Computed values

## rhombohedral ZnMgSeTe (R3m)
GGA-PBEsol results
E_f: -0.78 eV atom⁻¹

## Al2S3 (Pbcn)
HSE results
computed energy band gap: 3.80 eV
observed: Al2S3 (α, P61): band gap 4.1 eV (300 K)

## L12 Rh₃Ti
HSE results
volume: 13.7 Å3/atom
observed: volume 13.96 Å³/atom (diffraction)

## cubic CuPtMo₆ (Pm-3)
LDA results
DOS within ~0.2 eV of EF: 0.844 states/eV per atom

## Pb4SnSe2Te3 (R3m), -1.5% biaxial strain in the (0001) plane
HSEsol+SOC results
volume: 30.2 Å3/atom

## tetragonal BiVZr (I4/mmm)
r²SCAN results
DOS within ~0.2 eV of EF: 0.457 states/eV per atom
spin polarization P close to the Fermi level: -37.09 %
largest local spin magnetic moment μ_spin: 0.901 Bohr magnetons

## orthorhombic Zn₂CdS₂Se (Imm2)
HSE results
Γ-point frequency of the computational cell's topmost phonon branch: 308.3 cm^-1

## tetragonal GaSr₂Ba (P4mm)
GGA-PBEsol results
compression modulus: 17 GPa

## Hf4AuGeC2 (P-6m2)
HSE results
remark: doubtful: the average over energy may be far from the value at the Fermi level itself, and can even change the other way
DOS within ~0.2 eV of EF: 0.380 states/eV per atom

## cristobalite-type BAsO₄ (I-4), (110) plane strained biaxially by -1.2%
GW (G₀W₀@r²SCAN) results
computed minimum direct band gap: 8.445 eV

## rhombohedral In₂Cu₃Sc₂ (R-3m)
MACE-MPA-0 (machine-learned potential) results
volume: 18.5 Å3/atom

## cubic NbO (Pm-3m), -0.5% strain applied along the [111] axis
HSE results
volume: 12.3 Å3/atom
observed: unstrained NbO (Pm-3m): volume 12.44 Å³/atom (diffraction)

## monoclinic MnAu₂ (C2/m)
PBEsol+DMFT results
maximum long-time d-shell magnetic moment in the paramagnetic phase: 3.899 Bohr magnetons
maximum instantaneous local moment of a d shell: 3.986 Bohr magnetons

## Si4C3Ge (I-42m), at 2.5 GPa
GGA-PBEsol results
remark: without LO-TO splitting
highest phonon wavenumber at q = 0 (without LO–TO splitting): 753 cm^-1

## orthorhombic Ca₅TeSe₄ (Immm), 0.5 GPa
r²SCAN results
computed minimum direct band gap: 2.332 eV

## Mg2Y3Hf (P4/mmm)
MACE-MPA-0 (machine-learned potential) results
compression modulus: 46 GPa